First-principles data

* Ba6 Br2 F1 N3 [P-3m1, no. 164]: r²SCAN theoretical density 5.34 g cm⁻³, E_hull (compound itself excluded from the hull) 4 meV atom⁻¹, cohesive energy Ec 4.13 eV per atom
* H6 Ir1 Li1 Mn1 [F-43m, no. 216]: r²SCAN largest atom-resolved magnetic moment 4.25 Bohr magnetons, saturation magnetic polarisation Js 0.00 T, ferromagnetic stabilization energy relative to the lowest competing magnetic order -33 meV per magnetic atom
* Al1 Ca3 Fe3 Na1 O24 Si8 [P1, no. 1]: r²SCAN+U atomic volume 11 Å3/atom
* spinel CoFe2O4 [Fd-3m]: r²SCAN+U modulus of rigidity (G) 71 GPa, Young modulus 190 GPa
* P4S9 [P21/c]: r²SCAN+rVV10 atomic volume 25 Å3/atom; vs experimental value: volume = 25.03 Å³/atom (diffraction)
* La1 Na1 Nb2 O7 [I-4m2, no. 119]: r²SCAN atomic volume 15 Å3/atom
* Al1 O9 V3 [C2/c, no. 15]: r²SCAN calculated E_gap 2.7 eV
* NH4Fe(SO4)2 [R3]: r²SCAN+U+rVV10 net magnetic moment μ 0.0 μB/atom
* Ba1 O8 V3 [P21/m, no. 11]: HSE bulk modulus calculated with the HSE06 hybrid functional 66 GPa, modulus of rigidity from HSE06 31 GPa, HSE06 Young's modulus 81 GPa
* AlB2-type YB2: GGA-PBEsol modulus of rigidity (G) 161 GPa, Young modulus 368 GPa
* Ba1 S4 Sn3 (10-1) [P21/m, no. 11]: r²SCAN+rVV10 surface formation energy 0.4 J/m2
* Ca1 O2 V1 [I41/amd, no. 141], start: HSE06: spin-polarised G0W0@HSE06 E(lowest unoccupied d) − E_CBM (G₀W₀/HSE06) 0.28 eV
* TbTe [Fm-3m]: r²SCAN+rVV10 (remark: 4f levels left out) calculated E_gap 0.0 eV
* CdMn2I6 [P-31m]: r²SCAN magnetisation μ_0M computed with the r²SCAN functional 0.00 T
* Pt5 Ti2 V1 [Ibam, no. 72], u: 5.9, double counting: fixed, bands: r2scan, kelvin: 600: r²SCAN+DMFT at 600 K with U = 5.9 eV and a fixed double counting, paramagnetic energy gap from paramagnetic DMFT 0.0 eV, m*/m_band (DMFT) 1.33, largest long-time local moment (z component, paramagnetic DMFT) 0.64 Bohr magnetons, maximum instantaneous local moment along a single axis (DMFT) 1.975 Bohr magnetons
* zinc blende MnTe: r²SCANh calculated E_gap 2.8 eV; vs experimental value: MnTe (zincblende, F-43m): band gap = 3.2 eV (film)
* Mg1 O4 Ti2 [R3m, no. 160]: r²SCAN largest atom-resolved magnetic moment 0.63 Bohr magnetons, saturation magnetic polarisation Js 0.00 T, magnitude of the spin polarisation of the Fermi-level density of states 0.00 %, ferromagnetic stabilization energy relative to the lowest competing magnetic order -11 meV per magnetic atom
* Cs2 F6 Na1 Tl1 [Fm-3m, no. 225]: r²SCAN bulk modulus K 39 GPa
* B1 N3 Zr4 [Pm-3m, no. 221]: r²SCAN net magnetic moment μ 0.0 μB/atom
* BiInTe [P3m1]: HSE06 with spin-orbit coupling calculated E_gap 0.0 eV
* NaCuZn2F7 [C2/c]: r²SCAN+U+rVV10 atomic volume 12 Å3/atom
* YInTe2 [R-3m]: r²SCAN+rVV10 bulk modulus K 34 GPa
* rock salt TiC: revTPSS atomic volume 10 Å3/atom; vs experimental value: volume = 10.13 Å³/atom (diffraction)
* Bi1 Co2 O6 [P-31m, no. 162]: r²SCAN bulk modulus K 127 GPa